[r2SCAN meta-GGA] O32 Te1 Ti15 (P1, #1): magnetization M = 0.0 Bohr magnetons per atom
[r²SCANh] Au1 O24 P6 Ta1 Ti2 (R3, #146): magnetization M = 0.0 Bohr magnetons per atom
[r2SCAN meta-GGA] Al1 Ca1 Cu1 (Pbcm, #57): ρ_calc = 3.63 g/cm3, ΔE vs. competing phases = 24 meV atom⁻¹, cohesive energy of the solid = 3.46 eV/atom, N(EF) = 0.48 per eV per atom
[r²SCAN (on a learned potential's structures, which DFT didn't relax again where its forces were small, with any size correction from that potential's own relaxations)] calcium orthotellurate (Ia-3, #206), ion: O, by: vacancy, directions: 1: activation energy for oxygen migration by the vacancy mechanism along the most favourable path = 0.82 eV
[r2SCAN meta-GGA] iridium disulfide (Pnma, #62): atomic volume = 17 Å3/atom [experiment: volume = 16.54 Å³/atom (diffraction)]
[r2SCAN meta-GGA] C1 Pt1 V2 (P6_3/mmc, #194): magnetization M = 0.0 Bohr magnetons per atom
[r²SCANh] O10 P2 Ti1 W1 (P2_1, #4): atomic volume = 13 Å3/atom
[r2SCAN meta-GGA] As1 Cs1 Ge1 La4 O5 Zn2 (P2_1/m, #11): magnetization M = 0.0 Bohr magnetons per atom
[r2SCAN meta-GGA] Cs3 H9 Ir2 (R-3c, #167): E_f = -0.4 eV/atom
[r2SCAN meta-GGA] N1 Na2 Ni2 (P4/mmm, #123): E_f = 0.1 eV/atom
[r²SCAN+rVV10] ordered In0.25Ga0.75BO3 (R-3, #148): electron effective mass m* = 0.54 m₀
[r2SCAN meta-GGA] Al2VO4 (Imma): theoretical direct band gap = 0.86 eV